{"compound": "tetragonal Ca₄P₂O (100)", "space_group": "I4/mmm", "system": "film 11.3 angstroms in thickness", "method": "PBE", "ionization potential [eV]": 2.9}
{"compound": "monoclinic Au-Cu-Al compound AuCuAl₂ (100)", "space_group": "P2₁/m", "system": "film 18.6 angstroms in thickness", "method": "LDA", "calculated band gap [eV]": 0.0}
{"compound": "cubic calcium platinum oxide (CaPt₃O₄)", "space_group": "Pm3̄n", "method": "MACE-MPA-0 (machine-learned potential)", "energy of formation [eV per atom]": -1.2}
{"compound": "wurtzite cadmium selenide (101̄0)", "space_group": "P6₃mc", "system": "film 7.5 angstroms in thickness", "method": "PET-MAD-S 1.6 (machine-learned potential)", "surface energy [J/m²]": 0.3}
{"compound": "MgCdSe2", "space_group": "I-42d", "system": "(110) surface, 4.2 Å film", "method": "PBEsol", "mean distance to the nearest neighbour [Å]": 2.522, "distance between the film's outermost nuclei [Å]": 2.605, "shortest distance between two atoms [Å]": 2.500}
{"compound": "HfZrN2", "space_group": "P4/mmm", "system": "(110) surface, 6.9 Å film", "method": "PBEsol", "density of states within about 0.2 eV of the Fermi level [states/eV per atom]": 0.351}
{"compound": "spinel ZnCo₂S₄", "system": "neutral cobalt self-interstitial, 28-site supercell", "method": "PBEsol", "remark": "doubtful: the moment doesn't fit the electron count, so bands are partly filled on this k-mesh", "calculated gap between filled and empty levels [eV]": 0.000}
{"compound": "LiAlO2", "space_group": "P41212", "system": "(001) surface, 4.7 Å film", "method": "WC", "calculated band gap [eV]": 3.4}
{"compound": "orthorhombic Ni₄GeSi", "space_group": "Pmn2₁", "method": "PBEsol", "density of states within about 0.4 eV of the Fermi level [states/eV per atom]": 0.438}
{"compound": "In3GaAs2Sb2", "space_group": "Pm", "system": "neutral In vacancy (site 1 of 3), 32-atom cell", "method": "PBEsol", "density of states within about 0.4 eV of the Fermi level [states/eV per atom]": 0.227}
{"compound": "monoclinic Sb₄S₃Te₃ (010)", "space_group": "C2/m", "system": "film 6.1 angstroms in thickness", "method": "revPBE", "electron affinity [eV]": 4.3}
{"compound": "tetragonal Mn-Fe-Ni compound MnFe₂Ni", "space_group": "P4/mmm", "method": "PET-OMat-S (machine-learned potential)", "bulk modulus [GPa]": 139}
{"compound": "monoclinic TaAsP", "space_group": "C2/m", "method": "r2SCAN", "volume [Å³ per atom]": 17}
{"compound": "trigonal Cu-Al compound Cu₂Al₃ (0001)", "space_group": "P3̄m1", "system": "film 20.2 angstroms in thickness", "method": "revPBE", "work function [eV]": 4.3}
{"compound": "SnSiGe2", "space_group": "I-42d", "system": "(110) surface, 4.2 Å film, hydrogen-capped", "method": "PBEsol", "electron affinity [eV]": 3.2}
{"compound": "HfC", "system": "(001) film, about 14 Å thick", "method": "PBEsol", "work function [eV]": 4.2}
{"compound": "orthorhombic cesium strontium chloride", "space_group": "Cmcm", "method": "PBEsol", "transverse speed of sound in a polycrystal [km/s]": 1.559, "elastic Debye temperature [K]": 161.6}
{"compound": "trigonal Fe-Co-Ni compound FeCoNi", "space_group": "P3m1", "method": "SevenNet-0 (machine-learned potential)", "shear modulus (Hill average) [GPa]": 44.59, "Young's modulus (Hill average) [GPa]": 120.2, "elastic constant C11 [GPa]": 245.7, "elastic constant C12 [GPa]": 83.68, "elastic constant C13 [GPa]": 64.77, "elastic constant C33 [GPa]": 267.2, "experimental value": "FeCoNi (alloy, Fm-3m): Young's modulus 174 GPa (isotropic average from single-crystal sound velocities); FeCoNi (fcc, Fm-3m): shear modulus 62.1 GPa"}
{"compound": "orthorhombic Ag-In-Sn compound Ag₄In₃Sn", "space_group": "Pmm2", "method": "PBE", "energy of formation [eV per atom]": 0.0}
{"compound": "monoclinic palladium tantalum niobium sulfide (PdTaNbS₆)", "space_group": "Cm", "system": "neutral hydrogen interstitial, 27-atom simulation cell, with respect to the elemental phases", "method": "LDA", "remark": "doubtful: it includes the strain energy of another functional's geometry", "defect formation energy [eV]": -0.3}
{"compound": "tetragonal cadmium zinc oxide (CdZnO₂)", "space_group": "P4/mmm", "method": "PBEsol", "lattice constant a [Å]": 3.200, "lattice constant c [Å]": 4.511, "density [g/cm³]": 7.539, "mean distance to the nearest neighbour [Å]": 2.256, "shortest distance between two atoms [Å]": 2.256}
{"compound": "trigonal W₂Se₃Te", "space_group": "P3m1", "system": "phosphorus at the tellurium position, 1/4 substitution", "method": "PBEsol", "remark": "doubtful: the moment doesn't fit the electron count, so bands are partly filled on this k-mesh", "net spin moment of the cell [μB]": 0.661, "largest spin moment on one atom [μB]": 0.136}
{"compound": "monoclinic tantalum niobium nitride (Ta₅NbN₆)", "space_group": "Cm", "method": "r2SCAN", "remark": "doubtful", "density of states within about 0.4 eV of the Fermi level [states/eV per atom]": 0.102}
{"compound": "tetragonal hafnium titanium nitride (HfTiN₂)", "space_group": "P4/mmm", "system": "arsenic at the nitrogen position (next to 4 Hf and 2 Ti), As doping level: 25%", "method": "AM05", "density of states within about 0.4 eV of the Fermi level [states/eV per atom]": 0.549}
{"compound": "cubic perovskite rubidium magnesium fluoride", "system": "strontium at the rubidium position, Sr doping level: 25%", "method": "r2SCAN", "lattice constant a [Å]": 4.108, "mean distance from the doped site to its 12 nearest neighbours [Å]": 2.790, "change in volume per atom [%]": 3.572}
{"compound": "NiAs-type BiNi", "method": "PBEsol", "density of states within about 0.2 eV of the Fermi level [states/eV per atom]": 0.627, "mean Fermi velocity [10⁵ m/s]": 6.264}
{"compound": "4Hc-tantalum diselenide", "system": "two-dimensional structure, 2-layer-thick film", "method": "PBE+D3(BJ)", "cleavage energy [J/m²]": 0.6}
{"compound": "tetragonal Co-Cu-Al compound Co₂Cu₂Al", "space_group": "I4/mmm", "method": "PBEsol", "remark": "doubtful: it includes the strain energy of another functional's geometry", "energy of formation [eV per atom]": 0.0}
{"compound": "rhombohedral cobalt metastannate", "space_group": "R3̄", "method": "r²SCAN+rVV10", "largest spin moment on one atom [μB]": 2.568}
{"compound": "monoclinic titanium iridium silicide (Ti₃IrSi₄)", "space_group": "Pm", "system": "germanium at the silicon position (site 2 of 4), Ge doping level: 25%", "method": "r2SCAN", "remark": "doubtful: the average over energy may be far from the value at the Fermi level itself, and can even change the other way", "density of states within about 0.4 eV of the Fermi level [states/eV per atom]": 0.499}
{"compound": "L12 Ag3Au", "space_group": "Pm-3m", "method": "PW91", "density of states within about 0.4 eV of the Fermi level [states/eV per atom]": 0.276, "shear modulus (Hill average) [GPa]": 27.55, "Young's modulus (Hill average) [GPa]": 75.59, "energy of mixing from Ag and Au in the Fm-3m structure [meV/atom]": -43.70}
{"compound": "TaNbAsP", "space_group": "Imm2", "system": "(100) surface, 5.0 Å film", "method": "PBE", "density of states within about 0.2 eV of the Fermi level [states/eV per atom]": 0.718}